Calculated properties

Crystal & Space group & Theory & Remark & Calculated band gap [eV] & measured \\
\hline
Fe$_2$Ga intermetallic & Pnma, #62 & DFT-r2SCAN & - & 0.00 & - \\
barium platinum oxide (Ba$_2$PtO$_3$) & Immm, #71 & DFT-HSE06 & - & 1.68 & - \\
Al$_2$GeTe & I-42d, #122 & an optimally tuned hybrid with spin-orbit coupling & - & 1.60 & - \\
Dy2Zr2O7 & Fd-3m & DFT-HSE06 & 4f levels left out & 4.33 & - \\
silver indium gallium telluride (Ag$_2$InGaTe$_4$) & I-4, #82 & r²SCANh & - & 1.19 & AgGa0.5In0.5Te2 (alloy, I-42d): band gap 1.12 eV (film, 295 K, optical absorption edge) \\
Be$_2$Ge$_2$As$_3$P & C2, #5 & an optimally tuned hybrid with spin-orbit coupling & - & 1.30 & - \\
cadmium beryllium telluride (CdBe$_2$Te$_3$) & Cc, #9 & DFT-HSE06 & - & 2.69 & - \\
olivine-type CaYGaO$_4$ & - & DD-r²SCANH with spin-orbit coupling & - & 6.78 & - \\
K$_2$AuAsS$_4$ & P2$_1$/m, #11 & an optimally tuned hybrid with spin-orbit coupling & - & 2.57 & - \\
zinc hexathiohypodiphosphate & C2/m, #12 & HSE06+D3 & - & 3.30 & band gap 3.5 eV \\
Ga$_3$SiCN$_3$ & Pm, #6 & G0W0 with spin-orbit coupling & - & 4.11 & - \\
magnesium vanadium nitride (Mg$_2$VN$_3$) & C2/c, #15 & DFT-HSE06 & - & 0.47 & - \\
Cu$_2$ZnSiTe$_2$S$_2$ & C2, #5 & DFT-HSE06 & - & 1.80 & - \\
SiTeS & P2$_1$/c, #14 & DFT-r2SCAN & - & 2.30 & - \\
Ag8Hg3Ge4WO16 & P1 & DFT-HSE06 & - & 0.73 & - \\
bismuth tin sulfide (Bi$_2$Sn$_2$S$_5$) & P-3m1, #164 & vdW-DF-cx & - & 0.31 & - \\
Ba$_2$Zn$_3$As$_2$O$_2$ & I4/mmm, #139 & DFT-HSE06 & - & 1.09 & - \\
mercury indium aluminum telluride (HgInAlTe$_4$) & I-4, #82 & r²SCAN+rVV10 & - & 1.39 & - \\
Ag$_{16}$Cu$_8$PdP$_7$Se$_{32}$ & P1, #1 & DFT-r2SCAN & - & 0.09 & - \\
barium platinum oxide (Ba$_4$PtO$_6$) & R-3c, #167 & DFT-HSE06 & - & 3.39 & - \\
stannite Cu$_2$BeSnS$_4$ & - & DFT-HSE06 & - & 1.17 & - \\
gallium aluminum antimonide (GaAlSb$_2$) & I-42d, #122 & G0W0 with spin-orbit coupling & - & 1.30 & - \\
yttrium scandium nitride (YSc$_2$N$_3$) & P-3m1, #164 & DD-RSH-CAM with spin-orbit coupling & - & 0.91 & - \\
cadmium gallium tin antimonide (CdGaSnSb$_3$) & Imm2, #44 & r²SCAN+rVV10 & - & 0.00 & - \\